First-principles data

In experiments on Co2CrGa (Fm-3m), the volume is 12.23 Å³/atom (diffraction). When Co2CrGa (Fm-3m) is calculated with LDA, the volume is 11.0 Å³ per atom.

We ran rev-vdW-DF2 on tetragonal SnPbSeTe (P4/mmm, #123) (+1.5% axial strain in the [001] direction) and found that its volume is 32.6 Å³ per atom.